DFT results

At the PBE level, trigonal Pd₂In₃(10-10) surface (#164) (8.0-Å-thick slab) shows a surface energy σ of 0.97 J/m². At the PBE level, trigonal FeCo₂(0001) surface (#164) (12.3-Å-thick slab) shows a vacuum work function of 4.98 eV. At the PBE level, Ru_Si× in tetragonal Ru₂HgSi (#123) (32-atom supercell, referenced to the pure elements) (remark: doubtful: it includes the strain energy of another functional's geometry) shows a formation energy of 3.03 eV. According to PBE, orthorhombic TiFeB₂ (#31) (remark: not the ground state) has a volume of 9.2 Å3/atom. According to LDA+U, tetragonal FeO(101) surface (#131) (4.9-Å-thick slab) (remark: not the ground state; doubtful) has an E_vac − E_CBM of 5.01 eV. According to PBEsol, orthorhombic Mo₃WSi₈(010) surface (#71) (11.8-Å-thick slab) has a vacuum work function of 4.51 eV. According to r2SCAN+D3(BJ)-ATM, tetragonal BaCaSn₂O₆ (#121) has an E_f of -2.48 eV atom⁻¹. According to rev-vdW-DF2, a two-dimensional crystal of tetragonal FeSe (#129) (number of layers: 2) (remark: doubtful) has a mean nearest-neighbor separation of 2.299 Å, a vertical height h between the lowest and highest atoms of 8.315 Å and an average layer spacing d_avg of 5.503 Å. According to PBEsol, tetragonal TiWNi₂(110) surface (#123) (5.6-Å-thick slab) has a total magnetic moment per atom of 0.13 μ_B/atom. At the HSE06 level, beta-CuGaO₂(100) surface (13.3-Å-thick slab) shows an ionisation energy of 5.66 eV. According to r²SCAN, Ga_Co (6-fold site) in pentlandite Co₉S₈ (sublattice concentration 1/18) has a density of states within about 0.4 eV of the Fermi energy of 0.542 states/eV per atom. According to PBE, N substituting for C in CrCTe (Pmn21) (25% N) has a lattice parameter along the a axis of 3.379 Å, a lattice parameter b of 4.796 Å, a c lattice constant of 5.780 Å, a doped-site bond distance d_avg, averaged over the 4 nearest neighbours of 2.099 Å and a lattice volume change on a per-atom basis of 0.531 %. According to HSE03, Hᵢ× in rhombohedral CuCrS₂ (#160) (supercell of 28 atoms) has a calculated largest spacing between adjacent energy levels near the Fermi level of 0.418 eV, a calculated E_gap (HOMO-LUMO) of 0.296 eV, a net spin magnetic moment per cell of 20 μB and a maximum spin magnetic moment on a single atom of 3.106 μB. Measurements on CuCrS2 (R3m) find a band gap of 0.83 eV (nanostructure, UV-vis-NIR absorption). At the LDA level, a thin (111)-oriented layer of CoSi₂ (t ≈ 12 Å, outermost Si atoms replaced with Cu) shows a density of states within about 0.2 eV of the Fermi energy of 0.448 states/eV per atom. At the revPBE level, V_Al× (site 4 of 4) in triclinic Ti₂NbAl₉ (#2) (supercell of 24 atoms) shows a density of states within about 0.4 eV of the Fermi energy of 0.521 states/eV per atom. According to LDA, the (11-20) surface of Hf2Ti2C3N (R-3m) (4.7 Å film) has a vacuum work function of 3.73 eV. At the PBE level, V_Au× in trigonal AuCu₂ (#164) (supercell of 27 atoms) shows a mean outward displacement of first-shell atoms from the defect site of -0.053 Å and a displacement d_max of the most displaced host atom of 0.077 Å. According to PBE, monoclinic Zn₄S₂SeTe(010) surface (#8) (4.0-Å-thick slab) has an E_vac − E_CBM of 3.26 eV. According to PBEsol, barium replacing thorium in Ni2 P2 Th1 (P4/nmm) (25% Ba doping) has a density of states within about 0.4 eV of the Fermi energy of 0.409 states/eV per atom. At the PBEsol level, rhombohedral Ru₄Co₃(11-20) surface (#166) (3.9-Å-thick slab) shows a mean nearest-neighbor separation of 2.392 Å, an extent of the slab's atomic coordinates along the surface normal of 2.434 Å and a shortest interatomic contact of 2.239 Å. At the HSE06@PBE level, Ge_Se× in tetragonal GeSe₂ (#122) (supercell of 24 atoms) shows a calculated largest spacing between adjacent energy levels near the Fermi level of 1.664 eV and a calculated E_gap (HOMO-LUMO) of 1.664 eV. Experimentally, undoped GeSe2 (amorphous, glass) has an optical gap of 2.24 eV (approximate). At the PBEsol level, V_Bi× (site 2 of 4) in trigonal Bi₂Se (#164) (supercell of 36 atoms) (remark: doubtful) shows a density of states within about 0.4 eV of the Fermi energy of 0.459 states/eV per atom. According to LDA, monoclinic SnGe₇Se₅TeS₂ (#6) has a harmonic average of the effective mass of holes over crystal directions of 0.447 m₀. According to WC, Al_Si (next to 4 C) in orthorhombic SiC (#51) (sublattice concentration 1/16) has a density of states within about 0.4 eV of the Fermi energy of 0.103 states/eV per atom. According to LDA, tetragonal GeSiO₄(110) surface (#109) (8.6-Å-thick slab) has a calculated direct gap E_g,dir of 2.905 eV. At the PBE level, V_Na× (next to 6 Cl) in hexagonal Na₃Cl₂Br (#187) (supercell of 24 atoms) shows a mean outward displacement of first-shell atoms from the defect site of 0.136 Å and a displacement d_max of the most displaced host atom of 0.537 Å. According to PBEsol, trigonal TaNbCN (#156) has a calculated E_gap of 0.00 eV. According to GFN1-xTB (tight binding), trigonal Nb₂W₂S₅Se₃ (#156) has a density of states within about 0.4 eV of the Fermi energy of 0.546 states/eV per atom. According to PBE, V_Ta× in orthorhombic TaTi₃Si₂Ge₂ (#47) (supercell of 32 atoms) has a mean outward displacement of first-shell atoms from the defect site of -0.030 Å and a displacement d_max of the most displaced host atom of 0.142 Å. According to PBE, tetragonal LaIrSi₃(100) surface (#107) (8.6-Å-thick slab) has a surface energy σ of 1.22 J/m². According to PBE, tetragonal Sr₂ZrTiO₆(100) surface (#87) (8.5-Å-thick slab) has an E_vac − E_CBM of 3.06 eV. According to HSE06@PBE, trigonal Al₆As₂PSb₃ (#157) has a calculated largest spacing between adjacent energy levels near the Fermi level of 1.050 eV and a calculated E_gap (HOMO-LUMO) of 1.050 eV.